DFT results

Compound & Symmetry & System & Method & Remark & Result & measured \\
\hline
β-InSe & P6$_3$/mmc & - & DFT-LDA & - & calculated lowest direct bandgap 0.305 eV & band gap = 1.27 eV (300 K, optical absorption) \\
GaInN$_4$Sc$_2$ & Pmm2 & biaxially strained by -0.5% in the (001) plane & PET-OMAD-S (machine-learned potential) & - & energy relative to the unstrained structure 0.740 meV atom⁻¹; avg. in-plane stress (+ = tension) -2.140 GPa & - \\
CoCu$_2$ & I4/mmm & - & DFT (PBEsol) & - & D(E) averaged from about 0.2 eV below to about 0.2 eV above E$_F$ 0.838 states/eV per atom; avg. Fermi velocity v$_F$ 3.531 10⁵ m/s; near-E$_F$ spin polarization -63.58 %; largest on-site spin moment 1.665 Bohr magnetons; orientationally averaged unscreened plasma frequency 6.602 eV; ab-plane unscreened plasma frequency 6.677 eV & - \\
LaAgOS & P3m1 & +6.75% shear strain between [1-100] and [0001] & HSE06 hybrid DFT & - & calculated lowest direct bandgap 0.817 eV & - \\
cubic K$_3$Sb & - & - & PBE+D3 & doubtful & m$_h$* (harmonic average over directions) 0.422 m₀ & - \\
GeSc$_2$Se$_2$Te$_2$ & I-4m2 & - & SevenNet-0 (machine-learned potential) & - & V/N 27 Å3/atom & - \\
TaTi & P3m1 & under 3 GPa pressure & DFT (PBEsol) & - & a 2.872 Å; cell length c 14.37 Å; crystallographic density D$_x$ 11.11 g/cm^3; ⟨d$_{NN}$⟩ 2.853 Å; minimum first-shell distance around Ta 2.872 Å; longest Ta bond length in the first coordination shell 3.007 Å & - \\
delafossite CuInO$_2$ & - & biaxially strained by +1.6% in the (11-20) plane & PBEsol+D3(BJ) & - & calculated lowest direct bandgap 0.709 eV & - \\
BaFeLaO$_6$Ti & F-43m & - & DFT (PBEsol) & doubtful & formation enthalpy -2.8 eV per atom & - \\
Bi$_3$Mn$_2$Rh$_2$Sb & Pm & - & MACE-MPA-0 (machine-learned potential) & - & formation enthalpy -0.1 eV per atom & - \\
Mn3Sb4O6F6 & I-43m & - & r2SCAN meta-GGA & - & magnetic moment per atom 0.3 Bohr magnetons per atom & - \\
BiSbTe$_3$ & - & isolated sheet & DFT-LDA & - & EA 4.6 eV & - \\
Mo$_3$S$_5$TaTe$_3$ & Pm & uniaxial strain ε = +0.8% along [100] & PBE+D3(BJ) & - & V/N 20 Å3/atom & - \\
ordered Mg$_{0.25}$Zn$_{0.75}$O & Cm & ordered Cm structure with 46% unlike-atom pairs & DFT (PBEsol) & - & formation enthalpy -1.8 eV per atom & - \\
Cu2InGaO4 & P-3m1 & - & GW (G0W0@PBEsol) & - & calculated lowest direct bandgap 2.269 eV & - \\
S$_{10}$Ta$_3$V & Amm2 & - & DFT (PBEsol) & - & crystallographic density D$_x$ 4.005 g/cm^3; ⟨d$_{NN}$⟩ 2.234 Å; a 8.216 Å; lattice parameter b 8.238 Å; cell length c 11.20 Å; average S-site bond length (first coordination sphere) 2.319 Å & - \\
BaCu$_2$Se$_4$Sn & Ama2 & biaxially strained by -2.4% in the (100) plane & DFT (PBE) & doubtful & avg. in-plane stress (+ = tension) -1.415 GPa & - \\
HfSSe & P-3m1 & - & rev-vdW-DF2 & - & lowest zone-center optical phonon frequency (negative if imaginary) 21.99 cm⁻¹ & - \\
GePd$_2$ & P6$_3$/mmc & under 2.5 GPa pressure & DFT (PBEsol) & - & volumetric strain -1.357 % & - \\
HfWO5 & Pmc21 & on the lattice of TiWO5 & DFT (PBEsol) & - & calculated band gap E$_g$ 1.1 eV & - \\
GeMg$_2$O$_6$Ti & R3 & - & rigid-ion Morse (force field) & - & K$_0$ 183 GPa & - \\
tetragonal BiFeO$_3$ & - & biaxially strained by -0.8% in the (001) plane & rev-vdW-DF2 & - & V/N 13 Å3/atom & unstrained BiFeO3 (R3c): volume = 12.36 Å³/atom (296 K, diffraction) \\
SSeW & Pm & biaxially strained by -3.6% in the (001) plane & PBE+D3(BJ) & doubtful & ε$_s$ 13 & - \\
BN$_3$Sc$_2$ & P3m1 & - & DFT (PBEsol) & - & m$_e$* 1.14 m₀ & - \\